Computed values

- cubic Ti₆Co₇Al₁₆ (space group Fm3̄m): r2SCAN V/N 13.8 Å³/atom
- double perovskite Ba₂CoWO₆: r2SCAN V/N 13.3 Å³/atom [measured: volume = 13.30 Å³/atom (diffraction)]
- rhombohedral LuScO₂ (space group R3̄m): r2SCAN V/N 15.9 Å³/atom
- Ba8Sr7ZrO4(O2)14 (space group P1): r2SCAN V/N 15.8 Å³/atom